Computed values

- Rb2WO2F4 (P21/m, monoclinic): r2SCAN shear modulus 14 GPa, Young's modulus 37 GPa
- Zn3CoTe4 (P-43m, cubic): r²SCAN+rVV10 shear modulus 24 GPa, Young's modulus 62 GPa
- ZrRuRhAl (P63mc): r2SCAN shear modulus 44 GPa, Young's modulus 123 GPa
- Sn4WO11 (P-1, triclinic): r2SCAN shear modulus 83 GPa, Young's modulus 214 GPa
- Bi2In2Se5 (P-3m1): r²SCAN+rVV10 shear modulus 19 GPa, Young's modulus 50 GPa
- Nb6V3O11 (R-3m): r²SCAN+U shear modulus 101 GPa, Young's modulus 254 GPa
- LuAG (lutetium aluminum garnet): r2SCAN shear modulus 116 GPa, Young's modulus 291 GPa [experimental value: shear modulus 115 GPa (single crystal, from single-crystal elastic constants), Young's modulus 300 GPa (ceramic)]
- Tb3Al (R-3m, rhombohedral): r2SCAN shear modulus 34 GPa, Young's modulus 83 GPa
- ordered Mg0.25Cd0.25Zn0.5Se (I-42m, tetragonal): r²SCAN+rVV10 shear modulus 21 GPa, Young's modulus 56 GPa
- SrW2O7 (P21/c, monoclinic): r2SCAN shear modulus 38 GPa, Young's modulus 97 GPa
- Hf4CN3 (I4/mmm, tetragonal): r2SCAN shear modulus 185 GPa, Young's modulus 453 GPa
- La3YSb4Te4 (Pm, monoclinic): r²SCAN+rVV10 shear modulus 34 GPa, Young's modulus 87 GPa
- ordered In0.5Ga0.5P (Pna21, orthorhombic): r2SCAN shear modulus 44 GPa, Young's modulus 110 GPa
- Cu3TiTa3O11 (C2, monoclinic): r²SCAN+U shear modulus 69 GPa, Young's modulus 187 GPa
- ordered Ge0.5Si0.5Se (P21/m, monoclinic): r²SCAN+rVV10 shear modulus 19 GPa, Young's modulus 47 GPa
- MoReB (Fmmm, orthorhombic): r2SCAN shear modulus 174 GPa, Young's modulus 448 GPa
- Os3H (R-3c, rhombohedral): r2SCAN shear modulus 239 GPa, Young's modulus 599 GPa
- K2Sn2Se3 (I213): r2SCAN shear modulus 3 GPa, Young's modulus 7 GPa
- Mg2CdZnSe4 (I-42m): r²SCAN+rVV10 shear modulus 19 GPa, Young's modulus 50 GPa
- ordered Hf0.5Zr0.5Ga3 (I4mm, tetragonal): PBEsol shear modulus 76 GPa, Young's modulus 185 GPa
- ZrB2 (zirconium boride) (Cmmm, orthorhombic): r2SCAN shear modulus 222 GPa, Young's modulus 512 GPa [experimental value: ZrB2 (P6/mmm): shear modulus 221 GPa, Young's modulus 489 GPa (ceramic, 298 K, 99.8% dense)]
- Tm3Ag3Sb4 (I-43d, cubic): r²SCAN+rVV10 shear modulus 40 GPa, Young's modulus 102 GPa
- Te3Se (C2/m, monoclinic): r²SCAN+rVV10 shear modulus 9 GPa, Young's modulus 25 GPa
- Li2Si2O5 (LS2) (Pbcn, orthorhombic): r2SCAN shear modulus 51 GPa, Young's modulus 125 GPa [experimental value: Li2Si2O5 (amorphous): shear modulus 30 GPa, Young's modulus 81.1 GPa]